Crystal; Space group; System; expt.; Method; Remark; Result
NbO(PO4); Imm2; -; -; an independent-particle absorption spectrum (r²SCAN, shifted to G0W0's gap); -; "Abbe number 38.2; variation of the optical absorption onset with polarisation 0.27 eV; photovoltaic efficiency limit for an absorber thickness of 500 nm 0.0 %; α at λ = 315 nm 0.00 per μm; birefringence at 315 nm 0.135; RI at 315 nm 2.04"
Li2CdSe2; P3m1; -; -; r²SCAN+rVV10; -; net magnetization 0.0 Bohr magnetons per atom
Rb2ThO3; C2/m; -; -; r²SCAN; -; net magnetization 0.0 Bohr magnetons per atom
LiCaLaIr3; R3m; -; -; PBEsol; -; formation energy per atom -0.4 eV atom⁻¹
AcAl2Si2; P-3m1; -; -; r²SCAN; -; atomic volume 23 Å3/atom
BiCuO2; R-3m; -; -; HSE06; -; "high-frequency dielectric constant 5.34; min. optical phonon freq. (Γ point) -50 cm-1; highest zone-centre phonon wavenumber with the longitudinal-optical (LO) correction 672 cm-1"
MoSb2O6; Fmm2; -; -; HSE06; -; calculated smallest direct gap 3.05 eV
Cs2Li2ZrTe4; C2/m; -; -; r²SCAN; -; net magnetization 0.0 Bohr magnetons per atom
SmMo2Si2C; P4/mmm; -; -; r²SCAN; -; formation energy per atom -0.5 eV atom⁻¹
ZrHgCd; F-43m; -; -; HSE06; -; calculated band gap Eg 0.3 eV
Janus SnSeS; P3m1; -; -; r²SCAN+rVV10 with independent particles and HSE06's gap, at long wavelengths; -; "IPA birefringence Δn(0) in the static limit 0.118; long-wavelength refractive index (IPA) 2.85"
TlSbS2; R-3m; -; -; r²SCAN+rVV10; -; net magnetization 0.0 Bohr magnetons per atom
Hg2Ge2O5; C2; -; -; r²SCAN; -; formation energy per atom -1.3 eV atom⁻¹
Li4Ni3Ti2O9; C2/m; -; -; r²SCAN+U; -; calculated smallest direct gap 2.75 eV
LiIr3CuZn; P-6; -; -; PBE; -; "ρ 14.42 g/cm3; energy above the convex hull of competing phases 68 meV atom⁻¹; E_coh 4.81 eV atom⁻¹; electronic DOS g(EF) 0.99 per eV per atom"
Cd2SeBr2; R-3m; -; -; r²SCAN+rVV10; -; atomic volume 26 Å3/atom
WO3; Cm; -; WO3 (P21/c): volume 13.24 Å³/atom (diffraction); r²SCAN+U; -; atomic volume 14 Å3/atom
LiBaLuF6; P312; -; -; r²SCAN; -; "high-frequency dielectric constant 2.11; min. optical phonon freq. (Γ point) 57 cm-1; highest zone-centre phonon wavenumber with the longitudinal-optical (LO) correction 504 cm-1"
RbTl2BS3; P21/m; -; -; DD-r²SCANH with spin-orbit coupling; -; calculated band gap Eg 2.4 eV
BaSrPt; Pnma; nonmagnetic calculation; -; r²SCAN; -; formation energy per atom -0.7 eV atom⁻¹
PbInSeI; P63mc; -; -; r²SCAN; -; calculated band gap Eg 0.5 eV
Na3BO3; P21/c; -; volume 12.18 Å³/atom (diffraction); a learned potential, on a structure that the potential relaxed and DFT didn't; -; "volume after relaxation with a machine-learning interatomic potential instead of DFT 11.88 Å3/atom; ΔEf with both energy and relaxation from an ML potential instead of DFT -2.230 eV atom⁻¹; MLIP energy above competing phases (MLIP-relaxed structure, no DFT relaxation) -74 meV atom⁻¹"
Cs2KZnH5; I4/mcm; -; -; r²SCAN+rVV10; -; formation energy per atom -0.3 eV atom⁻¹
KNdBi6; Fm-3m; -; -; r²SCAN+rVV10; 4f levels left out; calculated band gap Eg 0.0 eV
chalcopyrite AgGaS2; -; -; highest zone-centre phonon 368.3 cm⁻¹ (E(TO) mode); r²SCAN+rVV10; without LO-TO splitting; highest optical phonon frequency at Γ 367 cm-1
ZrSi2-type LuGe2; -; -; -; r²SCAN+rVV10; -; formation energy per atom -0.6 eV atom⁻¹
Zn2AsPSe6; R3; -; -; HSE06; -; calculated smallest direct gap 2.08 eV
RhO(OH); Pmn21; -; -; r²SCAN; -; high-frequency dielectric constant ε∞ (r2SCAN) 8.99
NaVMoO6; P3; -; -; HSE06; -; calculated band gap Eg 4.4 eV
ThMgAsN; P4/nmm; -; -; r²SCAN; -; formation energy per atom -1.5 eV atom⁻¹
Pb2Ta2O7; Ima2; -; -; r²SCAN; -; high-frequency dielectric constant ε∞ (r2SCAN) 5.74
MgPdAs; F-43m; -; -; PBEsol; -; line resistivity at 8 nm linewidth and 300 K (square cross-section) 31.5 μΩ cm